crystal & symmetry & system & theory & remark & result & observed \\
\hline
(010)-oriented Ta$_{2}$O$_{5}$ surface & Cmmm & d$_{slab}$ = 6.5 Å & HSE06@PBE & - & theoretical band gap 3.8 eV & bulk Ta2O5 (Amm2): band gap 4.0 eV (powder, diffuse reflectance) \\
(110)-oriented Pt surface & Fm$\bar{3}$m & d$_{slab}$ = 9.8 Å & DFT (PBE) & - & work function 5.2 eV & work function 5.4 eV ((110) face) \\
ScAlPb4Nb2O12 & Amm2 & - & MACE-MPA-0 (machine-learned potential) & doubtful: the cell and its end members may not have kept one structure & energy of mixing from ScPb2NbO6 and AlPb2NbO6 in the Pmm2 structure -8.755 meV/atom & - \\
LiHS & Pmc2$_{1}$ & neutral interstitial Li (Li$_{\mathrm{i}}$), supercell size: 24 atoms, reference: pure elements & DFT (PBE) & doubtful: it includes the strain energy of another functional's geometry & defect formation energy 0.8 eV & - \\
(100)-oriented CoP surface & Pnma & d$_{slab}$ = 10.0 Å & DFT (r2SCAN) & - & density of states within about 0.2 eV of the Fermi level 0.455 states/eV per atom & - \\
hcp Ru & P63/mmc & (10-10) surface, 9.3 Å film & DFT (PBE) & - & density of states within about 0.2 eV of the Fermi level 1.385 states/eV per atom & - \\
MoTiS$_{2}$Se$_{2}$ & P3m1 & neutral Se-on-S antisite (Se$_{\mathrm{S}}$) (next to 3 Mo), supercell size: 24 atoms, reference: pure elements & DFT (LDA) & doubtful: it includes the strain energy of another functional's geometry & defect formation energy 0.4 eV & - \\
(10$\bar{1}$0)-oriented AlInO$_{3}$ surface & P6$_{3}$/mmc & d$_{slab}$ = 8.5 Å & DFT (PBEsol) & - & surface energy 1.1 J/m² & - \\